Simulation summary

compound  space group  system  functional  remark  formation energy [eV per atom]  measured
AgThCuS3  Cmcm  -  SevenNet-0 (machine-learned potential)  -  -1.00  -
HfV  R-3m  -  MACE-MPA-0 (machine-learned potential)  -  0.36  -
CuZn3SbO6  R-3c  -  GGA-PBEsol  -  -1.15  -
BaSrZr<sub>2</sub>O<sub>6</sub>  P4/mmm  -  GGA-PBEsol  -  -3.36  -
InGa<sub>2</sub>Al<sub>3</sub>Sb<sub>6</sub>  P31m  -  PET-MAD-S 1.6 (machine-learned potential)  -  -0.23  -
B<sub>4</sub>N<sub>3</sub>As  Amm2  -  r2SCAN+rVV10  -  -0.34  -
Ga<sub>2</sub>InAlP<sub>4</sub>  P3m1  ordered, space group P3m1, 10% unlike pairs  PET-OMat-S (machine-learned potential)  -  -0.40  -
HfTaB2  P4/mmm  -  rev-vdW-DF2  -  -0.68  -
rock-salt PbTe  Fm-3m  -  rSCAN  doubtful: it includes the strain energy of another functional's geometry  -0.48  formation enthalpy = -70.6 kJ/mol, or -0.366 eV per atom (at 298 K)
ZrSnSe4  P2/m  -  PBE+D3(BJ)  -  -0.79  -
Na<sub>2</sub>MgZn  P6<sub>3</sub>/mmc  -  PET-MAD-S 1.6 (machine-learned potential)  -  0.08  -
PbSnAs<sub>2</sub>  R3m  -  DFT-LDA  doubtful: it includes the strain energy of another functional's geometry  0.11  -
La<sub>2</sub>ScAlO<sub>6</sub>  I4/m  -  r²SCAN  doubtful: it includes the strain energy of another functional's geometry  -3.76  -
Ca<sub>2</sub>ZnBi<sub>2</sub>  Ibam  -  PET-MAD-S 1.6 (machine-learned potential)  -  -0.79  -
Ti4CoSn2  I4/mcm  -  GGA-PBE  -  -0.33  -
YSc2In2N5  P-1  -  GGA-PBEsol  -  -1.08  -
Co₂PtRuSi₄  Pm, No. 6  -  GGA-PBE  doubtful: it includes the strain energy of another functional's geometry  -0.57  -
Ni4Bi3Sb  P-3m1  P-3m1 order with 25% unlike pairs  GGA-PBEsol  -  -0.12  -
MgPb<sub>4</sub>SSe<sub>4</sub>  I4mm  -  DFT-LDA  -  -0.64  -
Heusler Co2FeSn  Fm-3m  -  PET-OMat-S (machine-learned potential)  -  -0.02  -
In<sub>2</sub>Ga<sub>2</sub>SSe<sub>3</sub>  P3m1  -  GGA-PBEsol  doubtful: it includes the strain energy of another functional's geometry  -0.52  -
Ti<sub>4</sub>NbN<sub>5</sub>  C2/m  -  r²SCAN  doubtful: it includes the strain energy of another functional's geometry  -1.77  -
Dy<sub>3</sub>Co<sub>4</sub>Al<sub>4</sub>  I-43m  -  GGA-PBE  -  -0.42  -
Pb<sub>2</sub>Sn<sub>4</sub>SSe<sub>5</sub>  Cm  -  GGA-PBE  -  -0.47  -
NaTlTe<sub>2</sub>  I-4m2  -  r²SCAN  -  -0.37  -
Hf<sub>3</sub>Nb<sub>3</sub>Al<sub>6</sub>C<sub>10</sub>  P-3m1  -  GGA-PBEsol  -  -0.46  -
Mg5S3Se2  I-4m2  -  PET-OMAD-S (machine-learned potential)  -  -1.33  -
Mn<sub>2</sub>AlSb  P2<sub>1</sub>  -  MACE-MPA-0 (machine-learned potential)  -  -0.04  -
TmCrB4  Pbam  -  GGA-PBE  -  -0.70  -
TaVN<sub>2</sub>  P-6m2  -  GGA-PBE  -  -1.12  -
IrNi<sub>3</sub>SiGe<sub>3</sub>  Pm  -  optB86b-vdW  doubtful: it includes the strain energy of another functional's geometry  -0.38  -
ZrTaNb2N4  P-6m2  -  AM05  doubtful: it includes the strain energy of another functional's geometry  -1.36  -